Simulation summary

HSE06@PBE run on alpha-cristobalite SiO2 (P41212), (001) face, 5.3 Å thick film finished: calculated minimum direct band gap = 5.278 eV; vs experiment: bulk SiO2 (P42/mnm): optical gap = 8.75 eV (single crystal, 290 K, optical absorption threshold)
r2SCAN meta-GGA run on TaHf5CN5 (P3m1) finished: mean density of states in a window of roughly ±0.4 eV centred on EF = 0.271 states/eV per atom
DFT (PBEsol) run on trigonal TiMoN2 (P-3m1), oxygen atom occupying a nitrogen lattice site (O(N)), 1 out of 18 finished: mean density of states in a window of roughly ±0.4 eV centred on EF = 0.310 states/eV per atom
MACE-MPA-0 (machine-learned potential) run on Mg5ZnO6 (C2/m), (100) surface, 12.7 Å film finished: surface energy σ = 0.71 J/m^2
DFT (PBEsol) run on monoclinic InPS4 (C2), +0.75% biaxial strain in the (100) plane finished: calculated maximum gap around the Fermi energy = 2.233 eV, calculated energy gap between occupied and unoccupied states = 2.233 eV; vs experiment: unstrained InPS4 (I-4): band gap = 3.44 eV
PBE0 run on rhombohedral ordered Sn0.2Si0.8C (R3m) (remark: doubtful: the step to a band edge, which was taken from another method's bands, may not hold here) finished: calculated maximum gap around the Fermi energy = 1.899 eV, calculated energy gap between occupied and unoccupied states = 1.899 eV
r2SCAN meta-GGA run on orthorhombic Ti2CuAl (Pmmm), (110) face, 4.6 Å thick film finished: mean density of states in a window of roughly ±0.2 eV centred on EF = 1.153 states/eV per atom
WC run on monoclinic ordered W0.4Mo0.6 (C2/m), (100) face, 19.4 Å thick film finished: calculated band gap = 0.00 eV